BaLaAgTeS₂ (space group Cmcm, No. 63) / r2SCAN+rVV10 shifted to the HSE06 gap / calculated blueshift of the absorption onset from the bandgap: 0.89 eV / threshold energy for direct absorption of 10 per micrometer: 3.38 eV / direct optical absorption coefficient α at λ = 589 nm: 0.31 per μm / photovoltaic efficiency limit of a 0.5 μm film from direct optical transitions: 10.8 %
ZrPO4 (space group Cm) / DFT-r2SCAN / stiffness coefficient c44: 47.0 GPa / stiffness coefficient c55: 41.0 GPa / stiffness coefficient c66: 48.7 GPa / stiffness coefficient c15: -5.6 GPa / stiffness coefficient c25: -20.0 GPa / stiffness coefficient c35: -29.7 GPa
Sc₃CNS (space group P3̄m1, No. 164) / DFT-r2SCAN / d_NN(Sc–C): 2.24 angstrom / d_NN(Sc–N): 2.26 angstrom / d_NN(Sc–S): 2.57 angstrom
Pd2SnTe (space group P-6m2) / DFT-r2SCAN / Pd 4d contribution to N(E_F) in states per eV per Pd atom: 0.21 / Sn 5s contribution to N(E_F) in states per eV per Sn atom: 0.11 / Sn 5p contribution to N(E_F) in states per eV per Sn atom: 0.22 / Te 5s contribution to N(E_F) in states per eV per Te atom: 0.042 / Te 5p contribution to N(E_F) in states per eV per Te atom: 0.50
Ba₂Sn₇ (space group R3̄m, No. 166) / DFT-r2SCAN / optical dielectric constant (real part, 633 nm): -20 / imaginary part of the dielectric function at 633 nm: 19
Fe₃Co₃Ga₂ (space group Pmmm, No. 47) / DFT-r2SCAN / unscreened plasma energy of the conduction electrons: 4.90 eV / lowest bare plasma energy over all polarisations: 4.57 eV / lowest volume plasmon energy E_p: 16.72 eV / −Re(ε)/Im(ε) at a wavelength of 633 nm: 0.10 / solar absorptance α_s (opaque): 39 % / daylight transmittance of a 10 nm film: 23 %
Cr₃GaC (space group Pm3̄m, No. 221) / DFT-r2SCAN / m(Cr): 2.11 μB / m(Ga): -0.22 μB / m(C): -0.24 μB
ZrIrP (space group Pnma, No. 62) / DFT-HSE06 / calculated band gap: 0.00 eV
PbTa₃S₆ (space group P6₃/mcm, No. 193) / DFT-r2SCAN / shear modulus of elasticity: 44.9 GPa / elastic modulus: 112 GPa / Poisson ratio: 0.24 / volumetric mass density: 7.17 g/cm^3 / bulk modulus: 69.1 GPa / Ranganathan–Ostoja-Starzewski anisotropy index: 0.92
Zr₂TiNb (space group Fm3̄m, No. 225) / DFT-r2SCAN / unscreened plasma energy of the conduction electrons: 5.10 eV / lowest volume plasmon energy E_p: 9.80 eV / −Re(ε)/Im(ε) at a wavelength of 633 nm: 0.16 / solar absorptance α_s (opaque): 41 % / daylight transmittance of a 10 nm film: 34 % / mean imaginary dielectric constant ε₂ due to interband transitions at wavelengths of 800 to 2500 nm: 37
C₁₈H₂₄N₂O₄ (space group P1̄, No. 2) / r2SCAN+rVV10 / volume per atom: 8.5 Å³ per atom; vs measured: volume 9.02 Å³/atom (93 K, diffraction)
Co₅(P₂O₇)₄ (space group P1̄, No. 2) / r2SCAN+U / calculated direct gap E_g^dir: 0.13 eV
CsH₂F (space group Pmmn, No. 59) / r2SCAN+rVV10 / ΔH_f: -1.43 eV/atom
C₃₂H₃₂N₂O₂ (space group P1̄, No. 2) / r2SCAN + SOC / hole-band spin splitting: 0.00 meV / valence-band spin-splitting coefficient α: 0.00 eV Å / spin-splitting energy ΔE (CB): 0.00 meV / spin-splitting parameter α of the conduction band: 0.00 eV Å
Y₃BS₂ (space group Fddd, No. 70) / DFT-r2SCAN / ħω_p: 1.10 eV / Fermi-surface rms average of v_F: 2.32 ×10⁵ m/s / resistivity–mean free path product (ρλ): 111 ×10⁻¹⁶ Ω m² / smallest intraband plasma frequency: 0.94 eV / maximum plasma frequency: 1.20 eV / product of resistivity and electron mean free path along the most favourable axis: 91.1 ×10⁻¹⁶ Ω m²
KTl2AuO2 (space group Pnnm) / r2SCAN+rVV10 / conduction-band effective mass along b: 0.41 m0 / electron effective mass along a: 0.55 m0 / electron mass parallel to the c-axis: 1.1 m0
Tl₂CaFeF₆ (space group I4/mmm, No. 139) / DFT-HSE06 / calculated direct gap E_g^dir: 2.51 eV / calculated E_g^SOC: 2.22 eV
Y8Sn3Te4Se (space group R-3m) / r2SCAN+rVV10 / optical dielectric constant (real part, 633 nm): 5.7 / imaginary part of the dielectric function at 633 nm: 9.8
V₃TeI₄Cl₃ (space group Cm, No. 8) / DFT-HSE06 / maximum absolute site-projected moment within V spheres: 1.93 μB / maximum absolute site-projected moment within Te spheres: 0.19 μB
Co₄ZnGa₃ (space group R3̄m, No. 166) / DFT-r2SCAN (remark: metallic, and in good metals electrons carry most of the heat) / bulk-to-shear modulus ratio: 1.70 / P-wave velocity V_P: 5.64 km s⁻¹ / S-wave velocity V_S: 3.24 km s⁻¹ / average acoustic velocity: 3.60 km s⁻¹ / Debye characteristic temperature: 473 K / lower limit of lattice thermal conductivity: 1.3 W/(m·K)
Y₇Ir₃ (space group P6₃mc, No. 186) / DFT-r2SCAN / absorption cross section per unit volume of a small sphere in water from 400 to 700 nm: 17 μm²/μm³ / absorption cross section per unit volume of a small sphere in water from 700 to 1350 nm: 5.7 μm²/μm³
Y2Ni4GeP3 (space group P-4m2) / DFT-r2SCAN / mean imaginary dielectric constant ε₂ due to interband transitions at wavelengths of 800 to 2500 nm: 27
Ni₈Sn (space group I4/mmm, No. 139) / DFT-r2SCAN / CIELAB lightness L*: 84 / CIELAB a* (+ red, − green): 0.00 / color parameter b*: 4 / metric chroma C*_ab: 4
Zr6NbRh2 (space group C2/m) / DFT-r2SCAN / stiffness coefficient c46: 9.3 GPa